Calculated properties

GGA-PBEsol gives Fe3MnSi4 (R3) (-0.8% isotropic strain within the (0001) plane) (remark: doubtful: the smearing may have much effect on the result) a magnetic moment of 0.11 μ_B/atom.

r²SCAN predicts that Al2Rh4FeAg (P4/mmm) has a magnetic moment of 0.60 μ_B/atom.

GGA-PBEsol predicts that MnLaSi2 (Cmcm) has a magnetic moment of 0.46 μ_B/atom. In experiments on MnLaSi2 (Cmcm), the net moment is 0.45 μB/atom (extrapolated to infinite field, at 4.2 K, by magnetic measurements, on a polycrystal).

HSE predicts that tetramanganese nitride (Pm-3m) has a magnetic moment of 2.66 μ_B/atom. When it is measured, the saturation moment per atom is 0.2 μB (0 K).

r²SCAN gives molybdenum dioxide (Pa-3) (at the lattice parameters of RuO2) a magnetic moment of 0.66 μ_B/atom.

GGA-PBEsol gives Mg7CuO8 (P4/mmm) a magnetic moment of 0.03 μ_B/atom.

GGA-PBEsol gives V10SrO15 (Cmce) a magnetic moment of 0.23 μ_B/atom.

HLE17 gives M-type gadolinium tantalate a magnetic moment of 1.17 μ_B/atom. In experiments on GdTaO4 (C2/c), the saturation moment per atom is 1.147 μB (powder, saturating magnetisation at 2 K and 9 T).

r2SCANh gives AlRuCrHf (F-43m) (+0.8% isotropic strain within the (111) plane) a magnetic moment of 0.75 μ_B/atom.

r²SCAN predicts that NiCoSi (P4/nmm) (on the lattice of RuCoSi) has a magnetic moment of 0.29 μ_B/atom.

HSE gives FeLa2LiO6 (R-3) (-0.75% axial strain in the [0001] direction) (remark: not the ground state) a magnetic moment of 0.30 μ_B/atom.

TM gives Ni7Si (Fm-3m) a magnetic moment of 0.37 μ_B/atom.

optB88-vdW predicts that Sn3Ni4CoY2 (P-4m2) (remark: doubtful) has a magnetic moment of 0.18 μ_B/atom.

r²SCAN gives Fe3CrTe4 (P-43m) (-2% isotropic strain within the (001) plane) a magnetic moment of 1.42 μ_B/atom.

r2SCAN+rVV10 predicts that SnMnS4 (P2/m) (ferromagnetic (010) planes stacked antiferromagnetically) has a magnetic moment of 0.00 μ_B/atom.

AM05 gives CuK2C2O6 (Fdd2) (pressurized to 6 GPa) a magnetic moment of 0.09 μ_B/atom.